Simulation summary

HSE06+D3(BJ) gives ordered GaTe0.25S0.75 (Pm) (P1-ordered, unlike-pair fraction 39%) a calculated Eg of 1.81 eV.
evGW0@PBEsol gives CO (Pnma) (at 0.5 GPa) a calculated Eg of 11.29 eV.
Measurements on C40H42 (P-1) find an optical gap of 2.47 eV (film, optical absorption onset). DD-RSH-CAM gives C40H42 (P-1) a calculated Eg of 3.13 eV.
r²SCAN gives Sn2LaPt (Cmcm) a calculated Eg of 0.00 eV.